| formula | space group | case | expt. | theory | remark | magnetic moment [μB per atom] |
|---|---|---|---|---|---|---|
| VMnIrAu | Pmmm, No. 47 | - | - | optB88-vdW | doubtful | 0.4 |
| Mn4Ir3PtSn4 | P-43m, No. 215 | uudd state | - | DFT-HSE06 | - | 0.0 |
| Ba3NiNb2O9 (barium nickel niobate) | P-3m1, No. 164 | -0.75% [11-20] uniaxial strain | unstrained Ba3NiNb2O9 (P-3m1): saturation moment per atom = 0.1467 μB (polycrystal, in a saturating field, 1.4 K, high-field DC magnetization) | DFT-HSE06 | - | 0.1 |
| AlCrRh4Ga2 | P4/mmm | at 9 GPa | - | DFT-PBEsol | - | 0.0 |
| Mn3Ge | Pm-3m, No. 221 | -1.5% [001] uniaxial strain | unstrained Mn3Ge (D0_22, I4/mmm): saturation moment per atom = 0.23 μB (298 K, composition Mn3.4Ge) | WC | - | 1.2 |
| ordered MnCo2Ge0.75Si0.25 | R-3m, No. 166 | - | - | DFT-PBEsol | - | 1.2 |
| FrCrS2 | R-3m, No. 166 | uudd state | - | BLYP+U | - | 0.0 |
| LaNi7O12 | Im-3, No. 204 | constrained to the LuNi7O12 lattice | - | N12 | - | 0.2 |